With DFT-PBEsol, we obtain for LiVPtCd in F-43m (remark: doubtful: the gap is so narrow that the bands may be inverted) a directional harmonic mean hole mass ⟨1/mh*⟩⁻¹ of 0.218 m_e.
With DFT (r2SCAN), we obtain for V₂WO₈ in P1, No. 1 (P1 ordering, 30% unlike pairs) a calculated E_gap of 1.31 eV.
Calculations on Sn in R3̄m, No. 166 with DFT (r2SCAN) yield an average volume per atom of 27.2 Å³/atom. As measured, Sn (I41/amd) has a volume of 27.05 Å³/atom (diffraction).
With LAK, we obtain for Mg₄Pd₃Cd in R3̄m, No. 166 (remark: doubtful: it includes the strain energy of another functional's geometry) a heat of formation of -0.48 eV per atom.
With DFT-PBEsol, we obtain for Ta3Nb2Rh in P4/mmm a heat of formation of -0.19 eV per atom.
With DFT-PBEsol, we obtain for YPd₅Al₄ in P4/mmm, No. 123 (+1.5% strain along the [100] axis, no transverse cell relaxation) (remark: doubtful: the k-mesh, or the interpolation on it, may be too coarse) a strain energy Es of 2.058 meV/atom and a uniaxial stress (tension positive) of 2.751 GPa.
With MACE-MPA-0 (machine-learned potential), we obtain for Sr2NbO4 in I4/mmm a heat of formation of -2.90 eV per atom.
Calculations on Rb₂CaMgSb₂ in P4̄m2, No. 115 with DFT-PBEsol yield an incompressibility of 21 GPa.